optB86b-vdW gives Ba1 O6 Sr1 Zr2 in Amm2, no. 38 a harmonic average of the effective mass of holes over crystal directions of 1.296 m0. PBEsol gives IrCo2 in P-3m1 (+1.6% biaxial strain in the (0001) plane) a cell volume per atom of 12.2 A^3/atom. When unstrained CsCdCl3 (Pm-3m) is measured, the volume is 28.12 Å³/atom (diffraction). PBEsol gives cubic caesium cadmium chloride in Pm3̄m, no. 221 (biaxially strained by +1.5% in the (001) plane) a cell volume per atom of 28.9 A^3/atom. PET-OMat-S (machine-learned potential) predicts that Ag1 Al4 Ni3 in Cmmm, no. 65 has a frequency of the lowest Γ-point optical mode (negative values denote imaginary frequencies) of 97.91 cm^-1. LAK predicts that Bi1 Li2 S4 Y1 in C2/m, no. 12 has a formation energy per atom of -1.49 eV atom⁻¹. Experimentally, SiC (24-layer polytype, R3m) has a volume of 10.37 Å³/atom (diffraction). PBE gives SiC (silicon carbide) in P6̄m2, no. 187 a cell volume per atom of 9.1 A^3/atom. PBEsol gives cubic perovskite lanthanum aluminum oxide (biaxially strained by -0.5% in the (001) plane) a CBM effective mass of 0.52 m0. SCAN gives GeSiO4 in Cmmm (-1.2% uniaxial strain along [001]) a calculated direct gap Eg,dir of 3.855 eV.